DFT results

Q: What does GLLB-SC give for Na2SrSnO4 (sodium strontium tin oxide) (P-6m2)?
A: The effective mass of electrons is 0.62 m_0.

Q: What does DFT (PBE) give for Al3GaN4 (aluminum gallium nitride) (P3m1) (at 3 GPa)?
A: The computed E_g is 3.24 eV.
Experiment gives Al0.75Ga0.25N (alloy, wurtzite, P63mc) a band gap of 5.25 eV (film, 300 K, deep-UV photoluminescence).

Q: What does DFT (PBE) give for LiBe2SnGe (lithium beryllium tin germanide) (P4/nmm) (on the lattice of LiBe2PbGe)?
A: The ⟨d_NN⟩ is 2.571 Å and the average distance from the Sn site to its 5 nearest neighbors is 2.539 Å.

Task: estimate the DFT-LDA result for AuIn2 intermetallic (Fm-3m).
Answer: density of states within about 0.2 eV of the Fermi energy 0.334 states/eV per atom, mean Fermi velocity ⟨v_F⟩ 11.77 10⁵ m/s, shear modulus (VRH average) 21.60 GPa, aggregate Young's modulus Y (VRH) 59.72 GPa, C11 108.5 GPa and C12 73.07 GPa

Q: What does SevenNet-l3i5+D3(BJ) (machine-learned potential) give for InGa3Se4 (indium gallium selenide) (P3m1)?
A: The C44 is 6.52 GPa and the Poisson's ratio (Voigt–Reuss–Hill average) is 0.315.

Task: estimate the rVV10 result for Al2NI (P-6m2).
Answer: average volume per atom 21.6 Å³ per atom

Task: estimate the r2SCAN+D3(BJ) result for zinc gallium sulfide (R-3m).
Answer: formation energy per atom -0.86 eV per atom

Q: What does DFT (PBEsol) give for lithium bisulfide (Pmc21) (-3% uniaxial strain along [010], other dimensions held)?
A: The ε(0) is 5.8.

Task: estimate the DFT (PBE) result for Cu3Sn intermetallic (Pmmn) (+1.6% biaxial strain in the (001) plane).
Answer: density of states within about 0.2 eV of the Fermi energy 0.264 states/eV per atom, strain energy E_s 1.779 meV per atom and average in-plane stress (σ_xx + σ_yy)/2 (tensile > 0) 1.398 GPa

Task: estimate the MACE-MPA-0 (machine-learned potential) result for alpha-diiron trioxide (+4.5% biaxial strain in the (0001) plane).
Answer: strain energy E_s 44.26 meV per atom and average in-plane stress (σ_xx + σ_yy)/2 (tensile > 0) 15.00 GPa

Q: What does PBE+U give for CoNi3O4 (cobalt nickel oxide) (P2/m) (+0.75% uniaxial strain along [100])?
A: The net magnetic moment μ is 0.12 Bohr magnetons per atom.

Q: What does DFT (PBE) give for a sheet of Hf2SSe3 (+1.5% biaxial strain in its plane)?
A: The E_vac − E_VBM is 5.82 eV.